We ran PBEsol+D3(BJ) on CaMgAsCl in R-3m, #166 (remark: doubtful: it relaxed to a cell whose proportions differ from the given one's by over 8%) and found that its volume is 22.7 Å³ per atom. We ran HSE06 on Na2TlPO4 in I-42m, #121 and found that its volume is 14.8 Å³ per atom. When Ru2CuAl3 in Cmmm (at 5 GPa) is calculated with HSE06, the volume is 12.7 Å³ per atom. When Sc2Se3 in P21/m, #11 is calculated with r2SCAN, the volume is 24.8 Å³ per atom. When PtInSn in F-43m, #216 is calculated with LDA, the volume is 21.2 Å³ per atom. When Zn3Pt6CoNi2 in C2/m is calculated with MACE-MPA-0 (machine-learned potential), the volume is 14.0 Å³ per atom. We ran rSCAN on NbZrCN in R3m, #160 and found that its volume is 11.7 Å³ per atom. We ran SevenNet-0 (machine-learned potential) on CsCO3 in R-3c, #167 and found that its volume is 24.1 Å³ per atom. When Al3P2As in I-4m2, #119 is calculated with GFN1-xTB (tight binding), the volume is 21.5 Å³ per atom. When Ti6SeO5 in P-62m (+2% biaxial strain in the (10-10) plane) is calculated with N12, the volume is 10.8 Å³ per atom. We ran rMS-RPBEl on LuNi4Ga in F-43m and found that its volume is 13.2 Å³ per atom. We ran PET-OMat-S+D3(BJ) (machine-learned potential) on AgCd2AlSe4 in I-4, #82 (under an applied pressure of 2 GPa) and found that its volume is 25.5 Å³ per atom. When ordered Sn0.5Ge0.25Si0.25 in Pmm2, #25 (under an applied pressure of 0.5 GPa) is calculated with GFN1-xTB (tight binding), the volume is 27.4 Å³ per atom. We ran r2SCAN on SrSi2 in P63/mmc, #194 and found that its volume is 23.2 Å³ per atom. In the lab, SrSi2 (P4332) shows a volume of 23.04 Å³/atom (diffraction). When Na2MgSbH in P4/mmm, #123 is calculated with vdW-DF2, the volume is 20.5 Å³ per atom. When TaZrN2 in Pmc21 is calculated with OFR2, the volume is 13.7 Å³ per atom.